First-principles data

According to r²SCAN, CuNi₄O₅ (#87) has a magnetic moment of 0.00 μB/atom. At the GGA-PBE level, CsPd₂F₅ (#74) shows an E_form of -1.63 eV/atom. Experiment gives LaCoO3 (perovskite, R-3c) a density of 7.3 g/cm³ (from unit-cell volume). At the r2SCAN+U level, LaCoO₃ (#62) shows a mass density of 7.05 g/cm3, an energy above the lowest-energy combination of other phases of 8 meV atom⁻¹ and a Fermi-level density of states of 0.02 per eV per atom. At the r2SCAN+U level, KMn₅O₁₀ (#14) (remark: the magnetic order is undecided) shows a largest site-resolved magnetic moment of 3.26 Bohr magnetons and a spontaneous magnetization of 0.79 T. According to HSE, Tl₃SbTeSe₂ (#8) has a calculated lowest direct bandgap of 1.10 eV and a calculated fundamental gap including spin–orbit effects of 0.87 eV. According to HSEsol, KNaS (#215) has a calculated lowest direct bandgap of 3.47 eV, a mass density of 1.89 g/cm3 and an energy above the lowest-energy combination of other phases of 58 meV atom⁻¹. At the r²SCAN level, HfCoH7 (F-43m) shows a mass density of 6.74 g/cm3, an energy above the lowest-energy combination of other phases of 180 meV atom⁻¹ and an energy of cohesion of 3.09 eV/atom. At the GGA-PBE level, LaZnSn (#194) shows a mass density of 6.72 g/cm3, an energy above the lowest-energy combination of other phases of 47 meV atom⁻¹, an energy of cohesion of 3.46 eV/atom and a Fermi-level density of states of 0.83 per eV per atom. At the r²SCAN level, Al2Sb4O13 (C2/m) shows a calculated energy band gap of 1.71 eV. At the r2SCAN+rVV10 level, Li₁₃Sb₃Te₂ (#12) shows an E_form of -0.86 eV/atom. At the GW (G₀W₀@r2SCAN) level, Hg₂SnSe₄ (#82) shows a calculated energy band gap of 1.08 eV. According to r²SCAN, Dy₂CoMnO₆ (#11) has an E_form of -2.86 eV/atom. According to r²SCAN, Mn₃Cu₃BAs₂ (#189) has a largest site-resolved magnetic moment of 3.68 Bohr magnetons, a spontaneous magnetization of 0.00 T, a modulus of the electron spin polarization P(EF) of 0.0 % and an energy change from FM to the most stable non-FM ordering of -110.3 meV per magnetic atom. At the r²SCAN level, Rh5Pt2Al6 (R-3m) shows an E_form of -1.08 eV/atom. According to r2SCAN+U, K₂Mn₃V₂O₈(CO₃) (#176) has an E_form of -2.25 eV/atom. In experiments on ZrNCl (R-3m), the volume is 17.29 Å³/atom (diffraction). At the GGA-PBE level, ZrNCl (#59) shows a V/N of 22.6 A^3/atom. According to r²SCAN, SrCu₂O₄ (#69) has a calculated energy band gap of 0.77 eV. According to r²SCAN, CaLa₂ZrO₆ (#14) has an E_form of -3.66 eV/atom. According to r2SCAN+D4, IrSeBr (#11) has a magnetic moment of 0.00 μB/atom. According to r²SCAN, CrMn₂FeP₄ (#9) has a mass density of 5.78 g/cm3 and an energy of cohesion of 4.01 eV/atom. According to an optimally tuned hybrid with spin-orbit coupling, RbCa₂InBr₆ (#38) has a calculated energy band gap of 5.50 eV. At the GGA-PBE level, TbFe2Si2 (I4/mmm) shows an E_form of -0.67 eV/atom. At the r²SCAN level, K₂Au₃ (#71) shows a calculated energy band gap of 0.00 eV. At the r²SCAN level, MnFeNiAs (#63) shows an E_form of -0.25 eV/atom. As measured, LiGaSi (F-43m) has a volume of 18.83 Å³/atom (diffraction). According to r²SCAN, LiGaSi (#187) has a V/N of 16.1 A^3/atom. At the r²SCAN level, alpha-NaFeO₂ (#166) shows a calculated lowest direct bandgap of 1.53 eV. At the r²SCAN level, Sr2MnP2 (Cmc21) shows a calculated lowest direct bandgap of 1.48 eV. According to r²SCAN, CoMnF8 (P-1) has a calculated energy band gap of 0.32 eV. At the GGA-PBE level, LaOsSi₃ (#107) shows a mass density of 7.43 g/cm3, an energy above the lowest-energy combination of other phases of -20 meV atom⁻¹, an energy of cohesion of 5.90 eV/atom and a Fermi-level density of states of 0.40 per eV per atom. According to r²SCAN, RbNaCdSe₂ (#156) has a mass density of 4.19 g/cm3 and an energy of cohesion of 2.71 eV/atom. According to r²SCAN, NaLi₄TaO₅ (#12) has a V/N of 10.4 A^3/atom. At the r2SCANh level, CoF₄ (#14) shows a calculated lowest direct bandgap of 2.08 eV and a mass density of 3.66 g/cm3.